DFT results

YSc2Ag3S6 (space group P31m, No. 157) by SCAN+rVV10 -> formation energy per atom -1.50 eV atom⁻¹
Ta4OsRu3 (space group C2, No. 5) by PET-MAD-S 1.6 (machine-learned potential) -> formation energy per atom -0.33 eV atom⁻¹
aluminum antimonide (space group P42/mnm, No. 136) by r²SCAN -> atomic volume 31.1 A^3/atom; vs experiment: AlSb (F-43m): volume 28.86 Å³/atom (diffraction)
SrCa2Ga (space group P4/mmm), (110) surface, 7.9 Å film by OFR2 -> vacuum work function 2.83 eV
W3Mo3Cr2N8 (space group P3m1, No. 156), C_N (site 8 of 8), with 4.17% carbon by TASK -> electronic DOS in a window of about ±0.4 eV centered on the Fermi energy 0.441 states/eV per atom
Mg2TiSiN4 (space group Pmn21, No. 31), Cu_i⁰, 32 atoms per supercell by r²SCAN -> greatest distance moved by any host atom 0.201 Å
(010) InGa3N2Sb2 surface (space group Cm, No. 8), 3.8 Å slab by GGA-PBEsol -> theoretical band gap 1.84 eV
Ru5Rh (space group R32), (10-10) surface, 5.4 Å film by r2SCAN+D3(BJ) -> vacuum work function 4.54 eV
chalcopyrite silver gallium sulfide (space group I-42d, No. 122), Lu_Ag, 1 out of 10 by mTASK -> theoretical largest energy gap near the Fermi level 2.251 eV, theoretical occupied-unoccupied gap 0.041 eV; vs experiment: undoped AgGaS2 (chalcopyrite, I-42d): band gap 2.64 eV
Mn2Rh3Ge, (010) thin film, ~13 Å thick, indexed on the ordered crystal's axes by HSE -> theoretical band gap 0.00 eV
TaCoNi2 (space group I-4m2, No. 119) by GGA-PBEsol -> bulk modulus B 252 GPa
Ag2Cu7 (space group Immm) by PET-OMat-S (machine-learned potential) -> minimum optical phonon frequency ω_min at the Γ point (imaginary modes negative) 57.86 1/cm